DFT (LDA) run on Pd (palladium) finished: volume = 14.2 Å³/atom; vs observed: volume = 14.71 Å³/atom (diffraction)
PW91 run on LiTaO3 (R-3c) finished: volume = 10.9 Å³/atom; vs observed: LiTaO3 (R3c): volume = 10.57 Å³/atom (293 K, diffraction)
PET-MAD-S 1.6 (machine-learned potential) run on Ca1 Se1 Te1 Zn1 (R3m, No. 160), at a pressure of 3 GPa finished: volume = 23.8 Å³/atom
DFT-PBE run on Al1 As2 Ga2 P1 (Imm2, No. 44), under biaxial strain of -1% in the (001) plane finished: volume = 22.4 Å³/atom
DFT-PBE run on MgZnO2 (magnesium zinc oxide) (Cm, No. 8) finished: volume = 12.3 Å³/atom
Stillinger-Weber (force field) run on S1 Se1 Zn2 (R3m, No. 160) finished: volume = 21.4 Å³/atom
AM05 run on BaSrBi (Imm2) finished: volume = 41.0 Å³/atom
EAM (force field) run on FeCoPdCu (Pmmm), -1.5% biaxial strain in the (001) plane (remark: doubtful: it relaxed to a cell whose proportions differ from the given one's by over 8%) finished: volume = 12.4 Å³/atom
PET-MAD-S 1.6 (machine-learned potential) run on thenardite (disodium sulfate) (Fddd, No. 70), under uniaxial strain of +3% in the [100] direction finished: volume = 12.6 Å³/atom; vs observed: unstrained Na2SO4 (Fddd): volume = 12.67 Å³/atom (diffraction)
PET-OMat-S (machine-learned potential) run on MnCu3 intermetallic (P4/mmm, No. 123) (remark: not the ground state) finished: volume = 12.3 Å³/atom
DFT-r2SCAN run on LiCrRu2 (Fm-3m) finished: volume = 12.2 Å³/atom
DFT-PBE run on MoC (molybdenum monocarbide) (P63mc, No. 186) finished: volume = 12.1 Å³/atom
DFT-PBE run on HgCdS2 (Cm) finished: volume = 26.5 Å³/atom
DFT-r2SCAN run on hexagonal zinc telluride (P63mc, No. 186) finished: volume = 28.6 Å³/atom; vs observed: volume = 27.59 Å³/atom (diffraction)
DFT-r2SCAN run on In5Bi3 intermetallic (I4/mcm, No. 140) finished: volume = 28.9 Å³/atom
MACE-MPA-0+D3(BJ) (machine-learned potential) run on In2 S1 Se2 (P3m1, No. 156) finished: volume = 24.9 Å³/atom
optB88-vdW run on NbPtSe4 (niobium platinum selenide) (P2/m, No. 10), at a pressure of 1 GPa finished: volume = 22.8 Å³/atom
DFT-PBEsol run on S4 Sn3 Te4 Ti1 (R3m, No. 160), under biaxial strain of -1.6% in the (0001) plane finished: volume = 27.1 Å³/atom
revPBE run on HgZnS2 (P3m1) finished: volume = 24.7 Å³/atom
DFT-PBE run on BaTaO3 (Pm-3m) finished: volume = 14.0 Å³/atom
PBE+U run on GdCo12C6 (R-3m) finished: volume = 9.5 Å³/atom
PET-OMat-S (machine-learned potential) run on Ge1 O4 Sn1 (Cmmm, No. 65) finished: volume = 11.2 Å³/atom
vdW-DF run on Mo1 S1 Te1 (P-3m1, No. 164) finished: volume = 24.4 Å³/atom
DFT-r2SCAN run on V (vanadium metal) (Im-3m, No. 229) finished: volume = 13.3 Å³/atom; vs observed: volume = 13.85 Å³/atom (diffraction)